A nanosheet of simple hexagonal graphite (C) (number of layers: 2) was studied in DFT (r2SCAN) (remark: doubtful), where its WF equals 4.29 eV. Experimentally, C (P63/mmc) has a work function of 4.8 eV (film, 7 layers, Kelvin probe force microscopy in ultra-high vacuum).

The (11-20) surface of SrCuBi (space group R3m) (9.1 Å film) was studied in PET-OMat-S (machine-learned potential), where its surface energy per unit area equals 0.55 J/m2.

Within DFT (PBEsol), Ga2In8AsP3Sb6 (space group Pm) is found to have a mean atomic volume of 29.9 Å³/atom.

Within r²SCAN+rVV10, Ta$_3$Co$_4$Ge$_2$Si$_2$ (space group Immm) is found to have a near-Fermi-level density of states (DOS, window half-width ≈ 0.4 eV) of 0.471 states/eV per atom.

Within HSEsol, the (100) surface of ZrTi3Ge2 (space group I4mm) (7.4 Å film) is found to have a near-Fermi-level density of states (DOS, window half-width ≈ 0.2 eV) of 0.887 states/eV per atom.

The (010) face of CoCrP$_2$ (space group P2$_1$/m) (7.7 Å slab) was studied in DFT (r2SCAN), where its net spin moment equals 0.42 μ_B/atom.

Cs$_3$ScF$_6$ (space group Fm$\bar{3}$m) was studied in MS0, where its mean atomic volume equals 22.7 Å³/atom.

T′-La$_4$Ni$_3$O$_8$ was studied in PBEsol+DMFT, where its max. long-lived d moment (PM state) equals 0.500 Bohr magnetons and its largest unscreened (instantaneous) d-shell local moment equals 1.062 Bohr magnetons.

Hf$_\text{Nb}$ in Nb$_4$O$_5$ (space group P4$_2$/nmc) (sublattice concentration 1/16) was studied in hybrid DFT (HSE06) (remark: doubtful: it includes the strain energy of another functional's geometry), where its ΔE$_{sub}$ equals -1.31 eV.

Within DFT (r2SCAN), BaAg$_3$Te$_3$ (space group R$\bar{3}$) is found to have a length of lattice vector a of 7.999 angstrom and a lattice constant c of 24.24 angstrom.

Within MS1, a nanosheet of HfSHBr (space group R3m) (number of layers: 2) (remark: doubtful) is found to have a VBM depth below vacuum of 6.87 eV.

Ir$_2$Co (space group I4/mmm) was studied in DFT (r2SCAN), where its net spin moment equals 0.64 μ_B/atom.

The (11-20) surface of Na4CdAs2 (space group R-3m) (12.8 Å film) was studied in HISS, where its calculated smallest direct gap equals 1.087 eV.

Ca$_2$Zn$_3$Al (space group Cm) was studied in DFT (LDA), where its near-Fermi-level density of states (DOS, window half-width ≈ 0.2 eV) equals 0.474 states/eV per atom.

Mg$_2$PdH$_4$ (space group I4/mmm) was studied in DFT (LDA), where its calculated band gap equals 0.00 eV.

In$_\text{Y}$ in rock-salt YN (space group Fm$\bar{3}$m) (sublattice concentration 1/16) was studied in hybrid DFT (HSE06), where its calculated widest band gap in the vicinity of the Fermi level equals 1.366 eV and its calculated gap between the highest occupied and lowest unoccupied levels equals 1.366 eV. Experimentally, undoped YN (Fm-3m) has a band gap of 1.5 eV.

Within optB86b-vdW, the (100) surface of YTi2Rh2 (space group I4/mmm) (8.4 Å film) is found to have a WF of 3.95 eV.

Within DFT (r2SCAN), the (100) surface of Pd2Al (space group Pnma) (10.8 Å film) is found to have a mean nearest-neighbour (NN) spacing of 2.549 angstrom, a film thickness (nucleus to nucleus) of 10.05 angstrom and a shortest nearest-neighbor distance of 2.507 angstrom.

The (10$\bar{1}$1) face of PtAu$_2$ (space group P$\bar{3}$m1) (11.6 Å slab) was studied in DFT (r2SCAN), where its WF equals 5.31 eV.

Within DFT (PBEsol), Bi substituting for Se in USiSe (space group I4/mmm) (25% Bi) is found to have a length of lattice vector a of 3.915 angstrom, a lattice constant c of 16.20 angstrom, an avg. dopant–NN distance (5 neighbors) of 2.956 angstrom and a change in cell volume per atom of 5.478 %.

Neutral V$_\text{N}$ in Sc$_3$Al$_3$N$_2$O$_6$ (space group C2/m) (28 atoms/cell) was studied in RS-DDH (remark: doubtful), where its calculated widest band gap in the vicinity of the Fermi level equals 1.315 eV.

Within SevenNet-0 (machine-learned potential), MgCd$_4$O$_5$ (space group I4/mmm) is found to have a bulk modulus B$_0$ of 134 GPa.

The (001) face of BaNiSn (space group P2$_1$3) (10.3 Å slab) was studied in DFT (r2SCAN), where its mean nearest-neighbour (NN) spacing equals 2.624 angstrom, its film thickness (nucleus to nucleus) equals 8.605 angstrom and its shortest nearest-neighbor distance equals 2.419 angstrom.

Within hybrid DFT (HSE06), a film with its surfaces parallel to the (110) planes of Cr$_4$Al (film thickness ~9 Å, {310}-oriented with respect to the parent cubic axes, V in place of the outermost Cr) is found to have a calculated band gap of 0.00 eV.